Simulation summary

Q: What does HSE06@PBE give for monoclinic ordered Hf0.5Zr0.5O2 (space group Pc, monoclinic) (+1.5% biaxial strain parallel to (100))?
A: The calculated bandgap is 5.7 eV.

Task: estimate the PBE result for a freestanding sheet of CdMnCl4 (+1% in-plane uniaxial strain perpendicular to the shortest lattice vector).
Answer: largest local spin magnetic moment μ_spin 4.460 μ_B, strain energy Es 0.332 meV per atom and uniaxial membrane stress (negative in compression) 0.261 N/m

Task: estimate the PBE+D3(BJ) result for orthorhombic SbSBr (space group Pnma, orthorhombic) (remark: without LO-TO splitting).
Answer: highest Γ-point phonon frequency 314 cm^-1

Q: What does rev-vdW-DF2 give for W4S3Se4Te (space group Cm) (remark: doubtful)?
A: The conduction-band effective mass is 0.55 m0.

Q: What does PBE+D3(BJ) give for CdI2-type HfSe2 (+1.6% strain applied along the [11-20] axis) (remark: doubtful)?
A: The static dielectric constant κ is 42.
Experimentally, unstrained HfSe2 (CdI2 type, P-3m1) has a static permittivity of 38.2 (in the basal plane, 298 K, infrared reflectance).

Task: estimate the PET-MAD-S 1.6 (machine-learned potential) result for a freestanding sheet of HfO2 (biaxial in-plane strain ε = -1.2%).
Answer: lowest optical phonon frequency at Γ (imaginary shown as negative) 291.2 cm^-1

Task: estimate the PBEsol result for a freestanding sheet of ordered Ga0.5Al0.5Te (biaxial in-plane strain ε = -0.8%).
Answer: strain energy Es 1.216 meV per atom and average in-plane stress σ2D (+ tensile, − compressive) -0.622 N/m

Task: estimate the revPBE result for B1 RbCl.
Answer: calculated bandgap 5.4 eV
Experimentally, RbCl (Fm-3m) has a band gap of 8.29 eV.

Task: estimate the PBE result for monoclinic ordered NbW0.75Mo0.25 (space group Pm, monoclinic) (-3% biaxial strain parallel to (001)).
Answer: volume 16 Å³/atom

Task: estimate the PET-OMat-S (machine-learned potential) result for tetragonal VO2 (space group P42/mnm, tetragonal) (keeping the SnO2 lattice).
Answer: lowest optical phonon frequency at Γ (imaginary shown as negative) -279.3 cm^-1

Task: estimate the PBEsol+D3(BJ) result for defect chalcopyrite ZnGa2S4 (space group I-4, tetragonal).
Answer: volume 20 Å³/atom

Task: estimate the WC result for 10H-ZnS (space group P63mc) (started as P63mc).
Answer: volume 20 Å³/atom
Measurements on it find a volume of 19.76 Å³/atom (10-layer polytype, diffraction).

Task: estimate the PBE result for rhombohedral ordered Hg0.5Zn0.5SnO3 (space group R3, rhombohedral) (-1.2% biaxial strain parallel to (0001)).
Answer: out-of-plane strain ε⊥ for the (0001) orientation 1.151 %

Q: What does PET-OMat-S (machine-learned potential) give for monoclinic ordered In0.25Ga0.25Al0.5Sb (space group Cm, monoclinic) (-1% strain applied along the [001] axis)?
A: The volume is 31 Å³/atom.

Q: What does PBEsol give for wurtzite Si0.5Ge0.5 (space group P63mc, hexagonal) (-1.2% strain applied along the [11-20] axis)?
A: The mean ε_trans is 0.225 %.

Task: estimate the PET-MAD-S 1.6 (machine-learned potential) result for ferroelectric LiTaO3 (space group R3c, rhombohedral) (-2% strain applied along the [11-20] axis).
Answer: strain energy Es 2.709 meV per atom and longitudinal stress in uniaxial tension (+) or compression (−) -4.127 GPa

Q: What does PBE give for a freestanding sheet of TaSnS4?
A: The work function Φ is 5.6 eV.

Task: estimate the PET-OMat-S (machine-learned potential) result for tetragonal ordered Hf0.5Ti0.5SiO4 (space group I-4m2, tetragonal) (+1.2% biaxial strain parallel to (001)).
Answer: strain energy Es 3.320 meV per atom and half-trace of the in-plane stress tensor (compression negative) 4.029 GPa

Task: estimate the r2SCAN+rVV10 result for orthorhombic InAl2N3 (space group Cmc21, orthorhombic).
Answer: conduction-band effective mass 0.26 m0

Task: estimate the r2SCAN+rVV10 result for ZnC6 (space group P6/mmm).
Answer: volume 15 Å³/atom

Q: What does PBEsol give for SrRuO3 (space group I4/mcm) (+1% biaxial strain in the (001) plane)?
A: The calculated bandgap is 0.0 eV.
In experiments on unstrained SrRuO3 (Pnma), the band gap is 0 eV (a metal, no gap).

Q: What does PBEsol give for Sc4AsN3 (space group Cm)?
A: The heat of formation is -1.5 eV per atom.

Task: estimate the PBEsol result for monoclinic Co2InSb (space group P21, monoclinic) (remark: doubtful).
Answer: D(E) averaged from about 0.2 eV below to about 0.2 eV above EF 0.999 states/eV per atom

Task: estimate the PBE result for hexagonal VN (space group P63mc, hexagonal) (P = 9 GPa) (remark: doubtful: it includes the strain energy of another functional's geometry).
Answer: H − HB1 265.7 meV per atom

Task: estimate the PBE result for CoRuNi2 (space group C2/m).
Answer: calculated bandgap 0.0 eV

Q: What does PBE+D3 give for Cd2SeTe (space group P3m1) (-0.8% biaxial strain in the (0001) plane)?
A: The lowest optical phonon frequency at Γ (imaginary shown as negative) is 17.83 cm^-1.

Q: What does PBE give for tetragonal NaGdGa6 (space group P4/mmm, tetragonal) (-1.5% biaxial strain parallel to (110))?
A: The unit-cell parameter a is 4.288 angstrom, the unit cell dimension c is 8.463 angstrom, the density is 6.389 g/cc, the mean nearest-neighbour (NN) spacing is 2.977 angstrom, the shortest Ga–X distance (X in the first shell) is 2.972 angstrom and the distance from gallium to the furthest atom in its first coordination sphere is 3.072 angstrom.

Task: estimate the LDA result for a sheet of WMoSe4.
Answer: ionisation energy 5.5 eV

Q: What does PET-OMat-S (machine-learned potential) give for tetragonal IrRuCo2 (space group P4/mmm, tetragonal)?
A: The arithmetic mean of the Voigt and Reuss shear moduli is 142.1 GPa, the Young's modulus (Voigt–Reuss–Hill average) is 351.8 GPa, the c11 is 347.1 GPa, the c12 is 135.6 GPa, the c13 is 174.1 GPa and the c33 is 357.2 GPa.

Task: estimate the LDA result for HfTaNb2N4 (space group Pmm2).
Answer: heat of formation -1.7 eV per atom

Task: estimate the rSCAN result for cubic perovskite SrNbO3 (+1.5% biaxial strain parallel to (110)).
Answer: D(E) averaged from about 0.2 eV below to about 0.2 eV above EF 0.254 states/eV per atom

Task: estimate the PBE result for FeB-type HfSi (+1.5% equibiaxial strain in (001), other strain components zero).
Answer: D(E) averaged from about 0.2 eV below to about 0.2 eV above EF 0.225 states/eV per atom